DFT results

TaNb2C2 (space group Immm) by PET-MAD-S 1.6 (machine-learned potential) => volume 13.1 Å³ per atom
rock salt barium oxide (space group Fm-3m, no. 225), +2.4% uniaxial strain along [001] by HSE06 => volume 21.4 Å³ per atom
MoY6O12 (space group R-3, no. 148), +3% uniaxial strain along [11-20] by r2SCAN => volume 13.6 Å³ per atom
TlHGeF6 (space group P1, no. 1) by PBEsol (remark: doubtful) => volume 15.7 Å³ per atom
RhReZr2 (space group P4/mmm, no. 123) by PBEsol => volume 17.3 Å³ per atom
Mo2ZrTaP4 (space group Amm2, no. 38) by AM05 => volume 15.3 Å³ per atom
Zn4BeS4Se (space group R3m, no. 160) by r2SCAN => volume 19.2 Å³ per atom
Ga3Co2Ir (space group P4/mmm, no. 123) by PBEsol => volume 12.3 Å³ per atom
ordered AlP0.8As0.2 (space group I-4m2, no. 119), at 2 GPa by PBEsol => volume 20.5 Å³ per atom
TiGeTe4 (space group P21212) by N12 => volume 27.0 Å³ per atom
AlAs (aluminum arsenide), +0.75% biaxial strain in the (110) plane by TM => volume 22.8 Å³ per atom [experiment: unstrained AlAs (F-43m): volume 22.67 Å³/atom (diffraction)]
MnInCaF6 (space group P312, no. 149) by SevenNet-l3i5 (machine-learned potential) (remark: doubtful: it relaxed to a cell whose proportions differ from the given one's by over 8%) => volume 15.9 Å³ per atom
SnSe2 (tin diselenide) (space group P-4m2, no. 115) by optB88-vdW => volume 31.7 Å³ per atom [experiment: SnSe2 (P-3m1): volume 25.64 Å³/atom (diffraction)]
Al3BP4 (space group Amm2, no. 38) by revTPSS => volume 18.3 Å³ per atom
MgSnO3 (space group P21/m) by rigid-ion Morse (force field) => volume 13.1 Å³ per atom
ScLa3S (space group Pm-3m, no. 221) by PBEsol => volume 32.9 Å³ per atom